DFT results

formula & symmetry & case & functional & remark & result & observed \\
\hline
ordered Sn$_{0.5}$Ge$_{0.25}$Si$_{0.25}$ & Pmm2 & +1.5% biaxial strain in the (100) plane & PW91 & - & calculated band gap 0.00 eV & - \\
Ni & Fm-3m & spins alternating (111) planes & r2SCAN meta-GGA & - & largest local magnetic moment (spin contribution) 0.486 Bohr magnetons & Ni (Fm-3m): ordered moment 0.6 μB (for Ni, reduced to saturation at 0 K) \\
NaBaIn2GaP4 & P-42m & -3% uniaxial strain along [001] & PBEsol+D3(BJ) & - & calculated band gap 0.00 eV & - \\
RuGe2 & Cmce & - & r2SCAN meta-GGA & - & crystal density 8.437 g/cm³; average nearest-neighbor distance ⟨d$_{NN}$⟩ 2.528 Å; cell length a 11.82 Å; cell length b 5.724 Å; cell parameter along the c axis 5.732 Å; avg. NN distance at the Ru site (9 neighbors) 2.591 Å & - \\
ordered Hf$_{0.4}$Ti$_{0.6}$N & C2/m & -1.6% biaxial strain in the (001) plane & DFT (PBEsol) & - & D(E) averaged from about 0.2 eV below to about 0.2 eV above E$_{F}$ 0.389 states/eV per atom; mean biaxial stress (tension positive) -9.842 GPa & - \\
ThPt$_{2}$Ge$_{2}$ & P4/nmm & - & AM05 & - & calculated band gap 0.00 eV & - \\
β-gallium nitride & - & at 2 GPa & DFT (PBEsol) & without LO-TO splitting & top zone-centre optical mode 542 1/cm & GaN (F-43m) at ambient pressure: highest zone-centre phonon 552 cm⁻¹ \\
mercuric fluoride & Fm$\bar{3}$m & at 2.5 GPa & DFT (PBEsol) & doubtful & ε$_{s}$ 10.6 & - \\
Cd$_{2}$SnGeO$_{6}$ & R3 & on the lattice of Zn2SnGeO6 & DFT-LDA & - & calculated band gap 2.14 eV & - \\
germanium selenide & - & two-dimensional (2D) nanosheet, +1.5% biaxial strain in its plane & r2SCAN meta-GGA & - & electron band mass 0.20 m_e & - \\
SrCaPb$_{2}$O$_{6}$ & I$\bar{4}$2m & on the lattice of SrCaSn2O6 & DFT-LDA & - & calculated band gap 0.63 eV & - \\
TaSSe & P3m1 & on the lattice of HfSSe & optB88-vdW & - & D(E) averaged from about 0.2 eV below to about 0.2 eV above E$_{F}$ 0.834 states/eV per atom; Fermi velocity averaged over the Fermi surface 3.488 10⁵ m/s & - \\
Pt$_{3}$Al$_{4}$ & C2/m & - & DFT (PBE) & doubtful: it includes the strain energy of another functional's geometry & enthalpy of formation -0.74 eV atom⁻¹ & - \\
CaZn3O4 & C2/m & - & DFT (PBEsol) & - & calculated band gap 1.85 eV & - \\
B$_{2}$NP & P3m1 & +2% biaxial strain in the (11-20) plane & GFN1-xTB (tight binding) & - & calculated E$_{g}$^dir 0.713 eV & - \\
ordered ZnS$_{0.4}$Se$_{0.6}$ & I$\bar{4}$m2 & +1.5% biaxial strain in the (100) plane & WC & - & electron band mass 0.10 m_e & - \\
MgZn$_{2}$O$_{3}$ & P3m1 & - & DFT (PBEsol) & - & V/N 11.9 Å³/atom & - \\
CdI2-type tin diselenide & - & -0.5% biaxial strain in the (0001) plane & MACE-MPA-0+D3(BJ) (machine-learned potential) & - & V/N 25.6 Å³/atom & unstrained SnSe2 (P-3m1): volume 25.64 Å³/atom (diffraction) \\
K$_{2}$NiO$_{2}$ & I4/mmm & -2% biaxial strain in the (001) plane & DFT (PBEsol) & - & largest local magnetic moment (spin contribution) 1.201 Bohr magnetons; E$_{strain}$ 3.286 meV atom⁻¹; mean biaxial stress (tension positive) -1.255 GPa & - \\
LaLuAl$_{2}$O$_{6}$ & P2$_{1}$/c & - & SevenNet-l3i5 (machine-learned potential) & - & frequency of the lowest Γ-point optical mode (negative values denote imaginary frequencies) -89.58 1/cm & - \\
ordered In$_{0.75}$Ga$_{0.25}$P & P$\bar{4}$3m & - & PBE+D3(BJ) & - & shear modulus (VRH average) 35.31 GPa; Young's modulus (Voigt–Reuss–Hill average) 90.76 GPa; elastic stiffness c11 101.2 GPa; elastic stiffness c12 55.06 GPa; elastic stiffness c44 46.94 GPa & - \\
ordered GeS$_{0.25}$Se$_{0.75}$ & Pm & - & DFT (PBE) & doubtful & direction-averaged hole mass m$_{h}$ (harmonic mean) 0.597 m_e & - \\
w-boron arsenide & - & - & LAK & - & V/N 14.1 Å³/atom & BAs (F-43m): volume 13.63 Å³/atom (diffraction) \\
Na$_{2}$HgSn & F$\bar{4}$3m & - & AM05 & - & D(E) averaged from about 0.2 eV below to about 0.2 eV above E$_{F}$ 0.166 states/eV per atom; Fermi velocity averaged over the Fermi surface 7.832 10⁵ m/s & - \\
magnesium chloride & Pnnm & - & DFT (PBEsol) & - & frequency of the lowest Γ-point optical mode (negative values denote imaginary frequencies) 56.43 1/cm & - \\
BaTeO3 & P21/m & - & PET-OMat-S (machine-learned potential) & - & V/N 19.6 Å³/atom & volume 18.76 Å³/atom (diffraction) \\
ZrTaVSi$_{6}$ & P2 & +1.5% uniaxial strain along [010] & SCAN & - & D(E) averaged from about 0.2 eV below to about 0.2 eV above E$_{F}$ 0.269 states/eV per atom & - \\
ScGa$_{2}$AlO$_{6}$ & R3 & - & MS2 & doubtful: it includes the strain energy of another functional's geometry & enthalpy of formation -2.72 eV atom⁻¹ & - \\
PbGePBr & Pmn2$_{1}$ & +1% biaxial strain in the (010) plane & rev-vdW-DF2 & - & V/N 25.9 Å³/atom & - \\
SrSnBr$_{4}$ & P4/nmm & at 1 GPa & r2SCAN+rVV10 & - & electron band mass 0.53 m_e & - \\
CuInAsCl & I2$_{1}$2$_{1}$2$_{1}$ & +1% biaxial strain in the (100) plane & DFT (PBEsol) & doubtful & D(E) averaged from about 0.2 eV below to about 0.2 eV above E$_{F}$ 0.022 states/eV per atom & - \\
α′-Ag3In & Pm-3m & - & PET-MAD-S 1.6 (machine-learned potential) & - & V/N 18.4 Å³/atom & volume 17.79 Å³/atom (diffraction) \\